With hybrid DFT (HSE06), we obtain for ZnCsAs (space group Cmcm) a mean atomic volume of 31.3 Å^3/atom.
In experiments on SiS2 (I-42d) at ambient pressure, the volume is 21.34 Å³/atom (diffraction). Calculations on SiS<sub>2</sub> (space group P3<sub>2</sub>21) (P = 4.5 GPa) with PET-OMAD-S (machine-learned potential) yield a mean atomic volume of 18.9 Å^3/atom.
With rVV10, we obtain for ordered GaTe<sub>0.75</sub>Se<sub>0.25</sub> (space group P3m1) a mean atomic volume of 30.2 Å^3/atom.
With DFT (r2SCAN), we obtain for AgRhS2 (space group R-3m) a mean atomic volume of 19.3 Å^3/atom.
Experiment gives unstrained AlAs (F-43m) a volume of 22.67 Å³/atom (diffraction). Calculations on cubic AlAs (+2% biaxial strain parallel to (111)) with r2SCAN+D4 yield a mean atomic volume of 23.4 Å^3/atom.
With PET-OMAD-S (machine-learned potential), we obtain for ordered Sn<sub>0.25</sub>Si<sub>0.75</sub> (space group P-4m2) a mean atomic volume of 23.2 Å^3/atom.
Calculations on Mg<sub>2</sub>HgBeS<sub>4</sub> (space group R3m) with r2SCAN-L yield a mean atomic volume of 21.2 Å^3/atom.
With hybrid DFT (HSE06), we obtain for Au<sub>9</sub>Pt<sub>2</sub>Ni (space group C2/m) a mean atomic volume of 16.6 Å^3/atom.
Calculations on Li<sub>6</sub>AsBi (space group P-6m2) with r2SCAN+SOC yield a mean atomic volume of 18.6 Å^3/atom.
Calculations on Ti4C2SbP (space group P-6m2) with r2SCAN-L yield a mean atomic volume of 13.8 Å^3/atom.
With DFT (r2SCAN), we obtain for ordered NbSe<sub>0.25</sub>S<sub>0.75</sub> (space group P-6m2) a mean atomic volume of 16.2 Å^3/atom.
With r2SCAN+SOC, we obtain for InMgCa (space group P4/nmm) (P = 1 GPa) a mean atomic volume of 27.1 Å^3/atom.
With DFT (r2SCAN), we obtain for Sn<sub>4</sub>Ni (space group I4/mmm) (+2.4% biaxial strain parallel to (001)) a mean atomic volume of 24.6 Å^3/atom.
With hybrid DFT (HSE06), we obtain for ordered MgS<sub>0.5</sub>Te<sub>0.5</sub> (space group P3m1) a mean atomic volume of 27.8 Å^3/atom.
With hybrid DFT (HSE06), we obtain for LiGeP<sub>2</sub> (space group I-42d) a mean atomic volume of 20.5 Å^3/atom.
With PBEsol0, we obtain for Ru<sub>2</sub>SrO<sub>6</sub> (space group P-31m) a mean atomic volume of 13.2 Å^3/atom.